Task: estimate the PBE result for HfO2 (P42/nmc) (+1% uniaxial strain along [001]) (remark: without LO-TO splitting).
Answer: highest Γ-point phonon frequency 659 cm⁻¹
When unstrained HfO2 (P21/c) is measured, the highest zone-centre phonon is 773 cm⁻¹ (Raman scattering).

Task: estimate the PET-OMat-S+D3(BJ) (machine-learned potential) result for HfMoO5 (Pm) (+1.5% biaxial strain in the (001) plane, other dimensions held).
Answer: ΔE vs. the undeformed cell 6.030 meV per atom and mean in-plane stress (negative in compression) 4.559 GPa

Task: estimate the PBE result for Cu2NbZr (Pmma, #51).
Answer: atomic volume 16.4 Å³ per atom

Task: estimate the SevenNet-l3i5 (machine-learned potential) result for NbTi3C4 (P-43m, #215) (uniaxially strained by +1% along [110]).
Answer: atomic volume 13.5 Å³ per atom

Task: estimate the PBEsol result for Al2GaPAs2 (P3m1, #156) (+1% strain along [0001], no Poisson relaxation).
Answer: lowest zone-center optical phonon frequency (negative if imaginary) 62.21 cm⁻¹

Q: What does PBEsol give for Ti2MnO4 spinel?
A: The DOS near EF (about ±0.4 eV) is 0.532 states/eV per atom, the spin polarization P close to the Fermi level is -31.20 % and the largest on-site spin moment is 3.592 Bohr magnetons.

Task: estimate the PBEsol result for NbTa2TiC4 (Cm, #8).
Answer: unit-cell parameter a 10.35 Å, unit-cell parameter b 3.120 Å, lattice parameter c 5.401 Å, volumetric mass density 10.65 g cm⁻³, mean nearest-neighbor separation 2.189 Å and lattice angle β of the conventional cell 100.0 °

Task: estimate the HSE06@PBE result for diaspore (HAlO2).
Answer: calculated VBM–CBM gap 7.69 eV

Task: estimate the PET-MAD-S 1.6 (machine-learned potential) result for VW3Ta2C6 (Cm, #8) ((010) plane strained biaxially by -3%, remaining dimensions unchanged).
Answer: ΔE vs. the undeformed cell 39.73 meV per atom and mean in-plane stress (negative in compression) -21.00 GPa

Q: What does r2SCAN+D3(BJ) give for ordered AlSe0.5S0.5 (P3m1, #156)?
A: The effective mass of electrons is 0.53 m_0.

Q: What does PBEsol give for Pd8Pb3Si (P-6m2) (at 8 GPa)?
A: The atomic volume is 16.0 Å³ per atom.

Task: estimate the r²SCAN result for Ga2AlN2P (P3m1) (+1.5% biaxial strain in the (0001) plane).
Answer: DOS near EF (about ±0.4 eV) 0.045 states/eV per atom, ΔE vs. the undeformed cell 5.478 meV per atom and mean in-plane stress (negative in compression) 4.133 GPa

Task: estimate the PBEsol result for Al3Rh (R-3m, #166) (remark: without LO-TO splitting).
Answer: highest Γ-point phonon frequency 363 cm⁻¹

Task: estimate the PBE result for Co4Rh (I4/mmm, #139).
Answer: DOS near EF (about ±0.2 eV) 1.252 states/eV per atom, spin polarization P close to the Fermi level -46.95 % and largest on-site spin moment 1.670 Bohr magnetons

Task: estimate the MS2 result for ordered Ta0.25Nb0.75Se2 (P2/m, #10) (+1.5% (100) biaxial strain).
Answer: DOS near EF (about ±0.4 eV) 0.637 states/eV per atom

Task: estimate the LDA result for a sheet of ordered Sb2S1.5Se1.5 (biaxial strain ε∥ = -1%).
Answer: calculated Eg^dir 1.193 eV